Te substituting for Br in a sheet of Ca2CuO2Br2 (1 in 8) was studied in r2SCAN+SOC (remark: doubtful), where its density of states within about 0.4 eV of the Fermi level equals 0.220 states/eV per atom.

Within PW91, Hg2MgS2Se(1 0 0) surface (I-4m2, No. 119) (8.4 Å film) is found to have a computed band gap of 1.08 eV.

Within r2SCAN, a (0001)-oriented film of SiO2 (about 7 Å thick) is found to have an electron affinity of 4.68 eV.

Within SevenNet-l3i5 (machine-learned potential), Hg2ZnSSe2(0 1 0) surface (Cm, No. 8) (4.2 Å film) is found to have a surface energy of 0.13 J/m2.

L10 NiPt (P4/mmm) was studied in SevenNet-0 (machine-learned potential) (remark: doubtful: the cell and its end members may not have kept one structure), where its energy of mixing from Ni and Pt in the Fm-3m structure equals -107.2 meV/atom.

Within MACE-MPA-0+D3(BJ) (machine-learned potential), HfPI (P3m1) is found to have a volume of 28.1 Å³/atom.

TiSnSi2O8 (P3) was studied in PBEsol (remark: doubtful: the cell and its end members may not have kept one structure), where its energy of mixing from TiSiO4 and SnSiO4 in the P321 structure equals 3.905 meV/atom.

Vanadium substituting for Ti in Li5TiNAs2 (P4/mmm, No. 123) (1 in 4) was studied in r2SCAN, where its density of states within about 0.4 eV of the Fermi level equals 0.134 states/eV per atom, its spin polarisation near the Fermi level equals 21.21 %, its net spin moment of the cell equals 1.276 μB and its largest spin moment on one atom equals 0.869 μB.

wulfenite (PbMoO4) was studied in r2SCAN, where its electron effective mass equals 1.03 m_e.

SnGe2SeTe2(11-20) surface (P3m1, No. 156) (8.5 Å film) was studied in HSE06, where its computed smallest direct gap equals 1.229 eV.

theta-Al2O3(1 0 0) surface (C2/m, No. 12) (17.4 Å film) was studied in WC, where its electron affinity equals 2.79 eV. In the lab, Al2O3 (amorphous) shows an electron affinity of 3 eV.

Zn16Ga2Se3S6Te9 (P1, No. 1) (close pair) was studied in PBEsol (remark: doubtful), where its interaction energy of the pair (negative for attraction) equals -0.574 eV.

The (11-20) surface of NaYS2 (R-3m) (6.0 Å film) was studied in PBE, where its surface energy equals 0.91 J/m2.

KRb5F6 (C2/m, No. 12) was studied in PBEsol, where its shear modulus (Hill average) equals 14.93 GPa, its Young's modulus (Hill average) equals 38.31 GPa, its highest zone-centre vibration of the computed cell equals 243.5 cm⁻¹, its energy of mixing from KF and RbF in the Fm-3m structure equals 3.207 meV/atom, its Poisson's ratio (Hill average) equals 0.283 and its longitudinal speed of sound in a polycrystal equals 3.635 km/s.

Within PBE, Pb4S2SeTe (P2/m) is found to have a computed widest gap near the Fermi level of 0.318 eV and a computed gap between filled and empty levels of 0.318 eV.

GeS(11-20) surface (R3m, No. 160) (22.6 Å film) was studied in HSE06, where its computed smallest direct gap equals 0.988 eV. When bulk GeS (Pnma) is measured, the smallest direct gap is 1.6 eV (single crystal, room-temperature absorption).

Within SevenNet-0 (machine-learned potential), a sheet of In3AlGa2Se6 (remark: doubtful: the cell and its end members may not have kept one structure) is found to have an energy of mixing from InGaSe2 and InAlSe2 as such sheets of -2.492 meV/atom.

Within PBEsol, As substituting for Te (site 4 of 6) in MgCdTe2 (P3m1, No. 156) (1 in 18) (remark: doubtful: the cells may be in different spin or electronic states, so their differences needn't come from the stated change) is found to have a computed widest gap near the Fermi level of 1.013 eV.

A (001)-oriented film of AgCl (about 11 Å thick) was studied in r2SCAN+rVV10, where its electron affinity equals 4.06 eV.

Within PBE, TaWC(11-20) surface (P3m1, No. 156) (4.6 Å film) (remark: doubtful: it includes the strain energy of another functional's geometry) is found to have a surface energy of 3.53 J/m2.

A nanosheet of BiTeI (P3m1, No. 156) (1 layer) was studied in PBE+D3(BJ) (remark: doubtful), where its ionization potential equals 5.56 eV.

A nanosheet of SnBiSbSe4 (R3m, No. 160) (2 layers) was studied in PBE0, where its computed smallest direct gap equals 1.175 eV.

Mg2AsCl(11-20) surface (R3m, No. 160) (8.7 Å film) was studied in PBEsol, where its ionization potential equals 5.28 eV.

A neutral Ti vacancy in TiO2-II (Pbcn) (24-atom cell) was studied in r2SCAN, where its mean outward shift of the defect site's first shell of neighbours equals 0.149 Å and its largest shift of a host atom equals 0.333 Å.